First-principles data

We ran r²SCAN on TiV3 [P4/nmm] and found that its largest atomic moment is 1.72 μB, its magnetisation is 0.00 T, its size of the spin polarisation at Fermi level is 0.00 % and its lead of parallel spins over the best other order is -62 meV per magnetic atom.
When BiNiO3 [P21/c] is calculated with r²SCAN (remark: the magnetic order is undecided), the largest atomic moment is 1.39 μB, the magnetisation is 0.21 T, the size of the spin polarisation at Fermi level is 22 % and the lead of parallel spins over the best other order is 2 meV per magnetic atom. In the lab, BiNiO3 (P-1) shows an ordered moment of 1.76 μB (for Ni, 5 K, neutron powder diffraction).
We ran r²SCAN on Sc6SeS3 [P21/m] (remark: the magnetic order is undecided) and found that its largest atomic moment is 0.14 μB, its magnetisation is 0.04 T and its size of the spin polarisation at Fermi level is 15 %.
When double perovskite LiLa2RuO6 is calculated with GGA-PBEsol, the largest atomic moment is 1.38 μB, the magnetisation is 0.00 T and the lead of parallel spins over the best other order is -41 meV per magnetic atom. In experiments on it, the ordered moment is 2.2 μB (for Ru, give or take 0.2, by neutron diffraction).
When Bi5Al2O12 [C2/m] is calculated with r²SCAN (remark: the magnetic order is undecided), the largest atomic moment is 0.10 μB, the magnetisation is 0.05 T, the size of the spin polarisation at Fermi level is 72 % and the lead of parallel spins over the best other order is 2 meV per magnetic atom.
When Ba2RuO3 [Immm] is calculated with r²SCAN, the largest atomic moment is 1.01 μB, the magnetisation is 0.00 T and the lead of parallel spins over the best other order is -26 meV per magnetic atom.
When AgBi8Ga16S31 [P1] is calculated with r²SCAN (remark: the magnetic order is undecided), the largest atomic moment is 0.20 μB and the magnetisation is 0.01 T.
When Al2VO5 [Cmcm] is calculated with r2SCAN+U+rVV10 (remark: the magnetic order is undecided), the largest atomic moment is 0.78 μB, the magnetisation is 0.15 T and the lead of parallel spins over the best other order is 1 meV per magnetic atom.